First-principles data

As measured, MgO4Zn3 (alloy, P63mc) has a band gap of 3.83 eV (film, optical absorption).
Task: estimate the DFT-PBE result for MgO4Zn3 (space group Amm2, no. 38).
Answer: theoretical bandgap 1.30 eV

Experimentally, LiInO2 (tetragonal, I41/amd) has a band gap of 4.0 eV (powder, UV-vis diffuse reflectance).
Task: estimate the DFT-HSE06 result for LiInO2 (space group R-3m).
Answer: theoretical bandgap 3.94 eV

Q: What does HSE06@PBE give for MoSe6Te2W3 (space group P3m1, no. 156) (biaxial ε∥ = +1.5%, (0001) plane)?
A: The theoretical bandgap is 0.96 eV.

Q: What does DFT-PBE give for GeMgO6SiZn (space group R3, no. 146) (uniaxial ε_[0001] = +1%, ε⊥ = 0)?
A: The theoretical bandgap is 3.31 eV.

Q: What does DFT-PBEsol give for NbS4W (space group P21/c, no. 14) (at 5 GPa)?
A: The theoretical bandgap is 0.00 eV.

Task: estimate the GFN1-xTB (tight binding) result for SnSi11 (space group Cm) (-1.5% uniaxial strain along [001]).
Answer: theoretical bandgap 0.39 eV

Measurements on unstrained SiO2 (quartz, P3121) find a band gap of 9.0 eV (approximate).
Q: What does GW (G₀W₀@PBE) give for silica (SiO2) (space group C2221, no. 20) (uniaxial ε_[001] = +3%, ε⊥ = 0)?
A: The theoretical bandgap is 8.68 eV.

Q: What does DFT-HSE06 give for Ba2OSe (space group P3m1, no. 156)?
A: The theoretical bandgap is 2.87 eV.

Q: What does DFT-PBE give for HfSiC2 (space group Cm) (-1% biaxial strain in the (001) plane)?
A: The theoretical bandgap is 0.00 eV.

Q: What does DFT (LDA) give for Se3SnTeTi (space group P3m1, no. 156) (using the HfSnSe3Te cell parameters)?
A: The theoretical bandgap is 0.00 eV.

Q: What does DFT-PBEsol give for LaO6RuSc2 (space group R3, no. 146) ([0001]–[1-100] shear strain: +2.25%)?
A: The theoretical bandgap is 0.00 eV.

Q: What does revPBE give for a free-standing 2D crystal of Mo3SSe3Te2 (under an in-plane biaxial strain of +1%)?
A: The theoretical bandgap is 1.31 eV.

Task: estimate the PBE+D4 result for BiNaOTe (space group P4/nmm, no. 129) (remark: doubtful: the gap is so narrow that the bands may be crossed or inverted).
Answer: theoretical bandgap 0.07 eV

In the lab, Al0.5In0.5N (alloy, wurtzite, P63mc) shows an optical gap of 2.56 eV (film, sputtered on sapphire, degenerate n-type 10^20-10^21 cm-3, Burstein-Moss shifted).
Task: estimate the DFT-PBEsol result for AlInN2 (space group P3m1, no. 156) ((0001) in-plane biaxial strain of +1.5%, no out-of-plane cell relaxation).
Answer: theoretical bandgap 0.95 eV

Q: What does WC give for K3GaSe3 (space group P21/c) (-3% biaxial strain in the (010) plane)?
A: The theoretical bandgap is 2.07 eV.

Task: estimate the HSE06@PBE result for 2H-AuAlO2 (space group P63/mmc) (-0.5% biaxial strain in the (0001) plane).
Answer: theoretical bandgap 1.54 eV